compound	symmetry	system	functional	result	observed
BaCu2S2	Pnma	-	HSE06	theoretical smallest direct gap 2.07 eV	band gap = 2.3 eV (α)
half-Heusler LiAlGe	-	-	r²SCAN	mean atomic volume 17.7 Å3/atom	volume = 17.81 Å³/atom (293 K, diffraction)
Rb3As7	Cm	-	r2SCAN+rVV10	mean atomic volume 35.5 Å3/atom	Rb3As7 (P21/c): volume = 33.38 Å³/atom (diffraction)
CeRu5Al4	C2/m	-	PBE	magnetic moment per atom 0.00 Bohr magnetons per atom	-
Sr3MnBi2O	P4/nmm	-	r²SCAN	heat of formation -1.40 eV per atom	-
MgS2	Pnnm	-	r²SCAN	calculated density 2.52 g/cc; energy above the convex hull of competing phases 43 meV per atom; cohesive energy of the solid 3.61 eV per atom	-
SrAl2H2	P-3m1	-	r²SCAN	calculated density 2.83 g/cc; energy above the convex hull of competing phases 29 meV per atom; cohesive energy of the solid 3.10 eV per atom; electronic DOS g(EF) 0.05 per eV per atom	-
Sr2Ac6O11	R-3m	compare: mixture	PBEsol against the same mixture	PBEsol energy relative to the mixture of competing phases 40 meV per atom	-